Calculated properties

orthorhombic Y₂ScInN₄ (Cmmm), [010] axis strained uniaxially by -1%; SevenNet-l3i5 (machine-learned potential); lowest optical phonon at the zone centre (negative if imaginary) 103.6 cm⁻¹
trigonal Ga₆N₂P₃As (P3m1), +3% (0001) biaxial strain; PBEsol+D3(BJ); volume 18 Å³ per atom
rhombohedral Hg₄ZnS₂Te₃ (R3m); PBEsol; lowest optical phonon at the zone centre (negative if imaginary) 15.84 cm⁻¹
PtNi5Sn2 (I4/mmm); PBEsol+DMFT; largest lasting moment of a d shell in the paramagnet 0.122 μB; largest instantaneous moment of a d shell 0.988 μB; mass enhancement of the quasiparticles 1.625
C15 ZrCo₂, [001] axis strained uniaxially by +1.6%; PBEsol; resistivity at 300 K 44 μΩ cm
hexagonal Ca₂NI (P6₃/mmc), +1% (101̄0) biaxial strain; r2SCAN+D3(BJ)-ATM; volume 23 Å³ per atom
Ru3ZnSi2 (P4/mmm); HSE06; density of states within about 0.2 eV of the Fermi level 0.342 states/eV per atom
orthorhombic HfTi₂N (Cmmm); r2SCAN-L; volume 15 Å³ per atom
LiIrSe2 (R-3m), +3% biaxial strain in the (11-20) plane; WC; volume 19 Å³ per atom
monoclinic BaAg₂SiSe₃S (Cm); r2SCAN+D3(BJ); volume 25 Å³ per atom
orthorhombic LaYS₃ (Cmcm); BLYP; formation energy -2.2 eV per atom
rhombohedral Rh (R3̄m); SOGGA (remark: without LO-TO splitting); highest zone-center phonon frequency 242 cm⁻¹
rhombohedral CaSc₂ZrO₆ (R3); r2SCAN0; calculated smallest direct gap 7.340 eV
monoclinic GaBr₂I (C2/m); LDA; mean electron effective mass 0.39 electron masses
rhombohedral CaTiO₃ (R3̄); MACE-MPA-0 (machine-learned potential); volume 12 Å³ per atom [expt.: CaTiO3 (Pnma): volume 11.18 Å³/atom (diffraction)]
Hf3S3Se2Te (P3m1); r2SCAN; density of states within about 0.2 eV of the Fermi level 0.183 states/eV per atom